First-principles data

tetragonal Ca6HfSe7S in I4mm; r2SCAN meta-GGA; formation energy per atom -2.19 eV/atom
Nb4Co4Ga2BiSb in I-4; GGA-PBEsol; computed bandgap 0.83 eV
cubic AuAt in F-43m; r2SCAN meta-GGA; computed bandgap 0.00 eV
tetragonal TiWCu2Ge4 in P4mm; HSE06 hybrid DFT; electronic density of states near the Fermi level (within about 0.2 eV) 0.216 states/eV per atom
K2CdZnP2 in P-6m2; GGA-PBEsol (remark: without LO-TO splitting); highest Γ-point phonon frequency 331 1/cm
monoclinic PNO in Cc, +3% isotropic strain within the (001) plane; HSE06 hybrid DFT; computed bandgap 6.61 eV
CaTi2O4 in Cmcm; HSE06 hybrid DFT; volume per atom 10.7 A^3/atom [measured: volume 10.87 Å³/atom (diffraction)]
rhombohedral RuSi in R-3m; WC; electronic density of states near the Fermi level (within about 0.4 eV) 0.154 states/eV per atom
B4N2AsP in Pm; GGA-PBEsol; volume per atom 9.0 A^3/atom
NbAl2Mn3 in P4/mmm; rMS-RPBEl (remark: doubtful); formation energy per atom -0.19 eV/atom
HfZr4Se10 in P-3m1, +2% uniaxial strain along [11-20]; rVV10 (remark: without LO-TO splitting); highest Γ-point phonon frequency 243 1/cm
trigonal Ba2SrZrAl2O9 in P-3m1; HSE06 hybrid DFT; volume per atom 12.5 A^3/atom
In2Al3AsSb4 in R3m; HISS; volume per atom 29.8 A^3/atom
LaSnSbSe6 in P312; HSE06 hybrid DFT; volume per atom 29.2 A^3/atom
HgZn3S2Se2 in Amm2; MGGAC; hole effective mass (harmonic mean over directions) 0.405 m_0
PdAuIn2 in P-3m1, +3% biaxial strain in the (0001) plane; TPSS; electronic density of states near the Fermi level (within about 0.2 eV) 0.415 states/eV per atom; Fermi velocity averaged over the Fermi surface 9.512 10⁵ m/s